Computed values

[PBE] Zn4SiGe3N8 [P1], +2.4% [010] uniaxial strain, lateral dimensions fixed: hole mass (harmonic mean over directions) = 1.262 m_e, energy relative to the unstrained cell = 4.876 meV/atom, uniaxial stress, positive in tension = 5.337 GPa
[r2SCAN] BaCaZr2O6 [I-42m], using the SrCaZr2O6 cell parameters: hole mass (harmonic mean over directions) = 1.325 m_e
[LDA] Sc2InAlN4 [Pmmm], pressurized to 15 GPa: hole mass (harmonic mean over directions) = 0.443 m_e
[PBE] H2CdTiO4 [Pm]: hole mass (harmonic mean over directions) = 1.091 m_e
[r2SCAN] CdMnSe2 [Pm] (remark: doubtful): hole mass (harmonic mean over directions) = 0.432 m_e
[PBE] YGaAl2N4 [P3m1]: hole mass (harmonic mean over directions) = 0.817 m_e
[PBEsol] wurtzite ZnS, -0.75% equibiaxial strain in (10-10): hole mass (harmonic mean over directions) = 0.470 m_e, energy relative to the unstrained cell = 1.077 meV/atom, mean in-plane stress, positive in tension = -1.055 GPa; vs expt.: unstrained ZnS (P63mc): hole mass 1.4 m_e (along c, top)
[LAK] beta-LiAlH4, uniaxial strain ∥ [001]: +2%: hole mass (harmonic mean over directions) = 2.981 m_e, energy relative to the unstrained cell = 0.131 meV/atom, uniaxial stress, positive in tension = 0.388 GPa
[PBEsol] PbGeSiN4 [I2_12_12_1] (remark: doubtful): hole mass (harmonic mean over directions) = 2.321 m_e
[LAK] YAlO3 [Imma], +1.5% [001] uniaxial strain, lateral dimensions fixed: hole mass (harmonic mean over directions) = 1.024 m_e
[SCAN] In3AlB2N6 [Cm]: hole mass (harmonic mean over directions) = 0.413 m_e
[vdW-DF2] Si2GeO6 [C2], -2% equibiaxial strain in (001) (remark: doubtful): hole mass (harmonic mean over directions) = 4.275 m_e
[PBE] MgPb2TeO6 [Fm-3m] (remark: doubtful): hole mass (harmonic mean over directions) = 1.581 m_e
[GLLB-SC] Sn2GeSi3N8 [Pm] (remark: doubtful): hole mass (harmonic mean over directions) = 1.974 m_e
[PBEsol+D3] H2TeO3 [P1]: hole mass (harmonic mean over directions) = 2.337 m_e
[PBE] Li2CuW2O8 [P-1], uniaxial strain ∥ [100]: +3% (remark: doubtful): hole mass (harmonic mean over directions) = 1.625 m_e